pyrochlore Nd2Sn2O7: calculated and measured properties

Formation energy. Calculations give -2.8 eV/atom with r2SCANh, -2.786 eV/atom with DFT-r2SCAN and -2.822 eV/atom with r2SCAN0. In the lab it is -3061 kJ/mol, or -2.884 eV/atom (formation enthalpy, drop solution calorimetry with the oxides' enthalpies).

Bulk modulus. Calculations give 181 GPa with DFT-r2SCAN and 182 GPa with DFT-HSE06. In the lab it is 199 GPa (polycrystal, ultrasonic resonance).

Lattice constant a. Calculations give 10.55 Å with DFT-PBEsol. Experiment gives 10.573 Å (pyrochlore), 10.578 Å (polycrystal, X-ray diffraction), 10.563 Å (pyrochlore) and 10.567 Å (powder).